First-principles data

SrRu2P2 (I4/mmm) / DFT-r2SCAN / electronic DOS in a window of about ±0.4 eV centered on the Fermi energy 0.324 states/eV per atom
LaY3LuP5 (Cm, #8) / TM / electronic DOS in a window of about ±0.4 eV centered on the Fermi energy 0.120 states/eV per atom
Sc4AsTe3 (Cmmm, #65), Al substituting for As (Al_As), 1 in 4 / DFT-PBEsol / electronic DOS in a window of about ±0.4 eV centered on the Fermi energy 0.530 states/eV per atom
Ba7Al13 (P-3m1, #164), La substituting for Ba (La_Ba) (site 2 of 4), 1 in 14 / DFT-PBEsol / electronic DOS in a window of about ±0.4 eV centered on the Fermi energy 0.491 states/eV per atom
Y2SbTe (R-3m, #166) / LAK / electronic DOS in a window of about ±0.4 eV centered on the Fermi energy 0.385 states/eV per atom
CaMg11Pd (C2/m, #12), Cd substituting for Mg (Cd_Mg) (next to 10 Mg), 9.09% Cd / optB88-vdW / electronic DOS in a window of about ±0.4 eV centered on the Fermi energy 0.437 states/eV per atom
CuFe2Ge2 (Pmma, #51), neutral Cu monovacancy (V_Cu), 30-atom cell / DFT-HSE06 / electronic DOS in a window of about ±0.4 eV centered on the Fermi energy 0.288 states/eV per atom / DOS spin polarization near EF -18.90 % / total spin moment per cell 29.1 μB / maximum site-projected spin moment 2.771 μB
La3SnO (R-3m, #166) / TM / electronic DOS in a window of about ±0.4 eV centered on the Fermi energy 0.915 states/eV per atom
Ca2CuS3 (C2/m, #12) / DFT-PBEsol / electronic DOS in a window of about ±0.4 eV centered on the Fermi energy 0.130 states/eV per atom
HfTi4C2N3 (C2/m, #12) / r2SCAN+SOC / electronic DOS in a window of about ±0.4 eV centered on the Fermi energy 0.319 states/eV per atom
Ti5In2 (C2/m, #12), Tl substituting for In (Tl_In), 1 in 8 / DFT-HSE06 / electronic DOS in a window of about ±0.4 eV centered on the Fermi energy 0.646 states/eV per atom
FePd4Co3Pt (Cm, #8) / DFT-HSE06 / electronic DOS in a window of about ±0.4 eV centered on the Fermi energy 0.362 states/eV per atom / DOS spin polarization near EF -47.21 % / maximum site-projected spin moment 3.623 μB
SrCo6S8 (R-3), neutral Co vacancy, 30-atom cell / r2SCAN-L (remark: doubtful: the average over energy may be far from the value at the Fermi level itself, and can even change the other way) / electronic DOS in a window of about ±0.4 eV centered on the Fermi energy 0.610 states/eV per atom
Y2ScAs2 (P4/mbm, #127) / HLE17 / electronic DOS in a window of about ±0.4 eV centered on the Fermi energy 0.841 states/eV per atom
Ni7Ge4 (P-6m2, #187), neutral Ge monovacancy (V_Ge) (10-fold site), 33-atom cell / MVS / electronic DOS in a window of about ±0.4 eV centered on the Fermi energy 0.617 states/eV per atom
B2 PdIn, Sc substituting for In (Sc_In), 1 in 16 / WC / electronic DOS in a window of about ±0.4 eV centered on the Fermi energy 0.388 states/eV per atom
PtGaAl4 (Fddd, #70), neutral interstitial Pt (Pt_i), 24-atom cell / TASK / electronic DOS in a window of about ±0.4 eV centered on the Fermi energy 0.167 states/eV per atom
Pd2SnTe3Se3 (Cm, #8), neutral Pd on the Se site (Pd_Se) (next to 3 Pd), 27-atom cell / SOGGA (remark: doubtful) / electronic DOS in a window of about ±0.4 eV centered on the Fermi energy 0.444 states/eV per atom
Sc3SnO (C2/m), Ti substituting for Sn, 1 in 6 / WC / electronic DOS in a window of about ±0.4 eV centered on the Fermi energy 0.779 states/eV per atom
BaMn2Al9 (P6/mmm, #191), Sn substituting for Al (Sn_Al) (2-fold site), 11.1% Sn / DFT-r2SCAN / electronic DOS in a window of about ±0.4 eV centered on the Fermi energy 0.358 states/eV per atom / DOS spin polarization near EF -47.21 % / total spin moment per cell 3.054 μB / maximum site-projected spin moment 1.887 μB
BaIrGa2 (P63/mmc, #194) / optB88-vdW / electronic DOS in a window of about ±0.4 eV centered on the Fermi energy 0.697 states/eV per atom
tetrataenite (NiFe) / DFT-PBEsol / electronic DOS in a window of about ±0.4 eV centered on the Fermi energy 0.839 states/eV per atom / DOS spin polarization near EF -20.44 % / maximum site-projected spin moment 2.574 μB; vs experiment: NiFe (alloy, Fm-3m): ordered moment 2.6 μB (for Fe, neutron diffuse scattering)
MgPtPd2 (P4/mmm, #123), Zn substituting for Pd (Zn_Pd), 1 in 16 / DFT-r2SCAN / electronic DOS in a window of about ±0.4 eV centered on the Fermi energy 0.707 states/eV per atom
Bi2O2Te (I4/mmm, #139), Pt substituting for Bi (Pt_Bi), 1 in 10 / DFT-PBEsol / electronic DOS in a window of about ±0.4 eV centered on the Fermi energy 0.303 states/eV per atom
PbO2 (Pnma, #62) / DFT-r2SCAN (remark: doubtful: the average over energy may be far from the value at the Fermi level itself, and can even change the other way) / electronic DOS in a window of about ±0.4 eV centered on the Fermi energy 0.545 states/eV per atom
Y4PtAl3 (Pmm2, #25) / vdW-DF3-opt1 / electronic DOS in a window of about ±0.4 eV centered on the Fermi energy 0.858 states/eV per atom
ordered In0.5Al1.5NP (P3m1, #156), Si substituting for Al (Si_Al) (site 2 of 3), 1 in 12 / HISS+SOC / electronic DOS in a window of about ±0.4 eV centered on the Fermi energy 0.100 states/eV per atom
Ni2ZnSnPb3 (Cm, #8) / DFT-HSE06 / electronic DOS in a window of about ±0.4 eV centered on the Fermi energy 0.334 states/eV per atom / ΔH_mix relative to Ni2ZnSn4 (R-3m) and Ni2ZnPb4 (R-3m) 0.665 meV/atom
2H-NbTe2 (P63/mmc, #194) / rVV10 / electronic DOS in a window of about ±0.4 eV centered on the Fermi energy 0.808 states/eV per atom
Hf4Co7Ge6 (Im-3m, #229), vanadium substituting for Co (6-fold site), 14.3% V / rMGGAC (remark: doubtful: the average over energy may be far from the value at the Fermi level itself, and can even change the other way) / electronic DOS in a window of about ±0.4 eV centered on the Fermi energy 0.704 states/eV per atom
Sr2Ti2Bi2OF2 (Fmmm), Se substituting for Bi, 1 in 8 / DFT-PBEsol (remark: doubtful: it relaxed to a cell whose proportions differ from the given one's by over 8%) / electronic DOS in a window of about ±0.4 eV centered on the Fermi energy 0.354 states/eV per atom
Zr6NbC7 (R-3m, #166) / HSE12 / electronic DOS in a window of about ±0.4 eV centered on the Fermi energy 0.142 states/eV per atom